DFT results

Mo₄Se₇S, isolated sheet by HSE06@PBE => computed minimum direct band gap 2.050 eV
MgZn₂O₃ in P3m1, +1.5% biaxial strain in the (0001) plane by vdW-DF-cx => computed minimum direct band gap 1.367 eV [experiment: MgZn2O3 (alloy, P63mc): band gap = 3.99 eV (film, optical transmission)]
AlB3P4 in P-43m, +1.5% uniaxial strain along [111] by hybrid DFT (HSE06) => computed minimum direct band gap 1.527 eV
tantalum(V) oxide (Ta₂O₅) in I4/mmm by PBE0@PBE => computed minimum direct band gap 4.128 eV [experiment: Ta2O5 (Amm2): band gap = 4.0 eV (powder, diffuse reflectance)]
WMoS2Se2, sheet, +2.25% biaxial strain in its plane by PW91 => computed minimum direct band gap 1.306 eV
zinc telluride (ZnTe) in P6₃mc by HSE06@PBE => computed minimum direct band gap 2.235 eV [experiment: ZnTe (F-43m): band gap = 2.26 eV (bulk)]
CdPbSi₂O₇ in C2 by HSE06@PBE => computed minimum direct band gap 3.251 eV
Sn2ZrHfO6 in P4/mmm by mBJ => computed minimum direct band gap 2.594 eV
willemite-II Si3N4 in I-43d, +1.12% shear strain between [001] and [110] by HSE06@PBE => computed minimum direct band gap 5.598 eV [experiment: unstrained Si3N4 (γ, spinel, Fd-3m): band gap = 5.05 eV (direct)]
tetragonal barium peroxide in I4/mmm by GW (G0W0 from PBE) => computed minimum direct band gap 3.971 eV
Pb2TiSnO6 in P4/mmm, on the lattice of Ca2TiSnO6 by DFT (r2SCAN) => computed minimum direct band gap 2.139 eV
tetragonal silicon disulfide in I4̄2d, on the lattice of GeS2 by DFT (LDA) => computed minimum direct band gap 2.986 eV